crystal & space group & system & theory & remark & result & observed \\
\hline
Bi2SbAsSe3Te3 & Pm & - & PET-OMAD-S+D3(BJ) (machine-learned potential) & - & Voigt–Reuss–Hill shear modulus 22.65 GPa; E_VRH 59.09 GPa; highest Γ-point phonon frequency of the simulation cell 179.9 cm-1; energy of mixing ΔE_mix (reference states: Bi2Sb2Se3Te3 and Bi2As2Se3Te3, both in space group Pm) -7.750 meV per atom & - \\
NiH & Fm-3m & (110) surface, 11.7 Å film & PET-OMat-S (machine-learned potential) & - & surface energy γ 1.50 J/m2 & - \\
BiTeCl & P63mc, No. 186 & free-standing 2D crystal, N = 3 layers & RPBE+D3 & - & calculated E_gap 0.27 eV & BiTeCl (P63mc): band gap 0.77 eV (an absorption edge that doping may raise slightly, at 5 K, by infrared transmission, on thin flakes) \\
tetragonal ZrO2 & - & (100) slab, 9.0 Å slab & WC & doubtful: it includes the strain energy of another functional's geometry & surface energy γ 1.50 J/m2 & ZrO2 (tetragonal, P42/nmc): mean surface energy 0.9 J/m² (powder, nanostructure, surface enthalpy, nanocrystalline, area from XRD crystallite size, oxide melt solution calorimetry) \\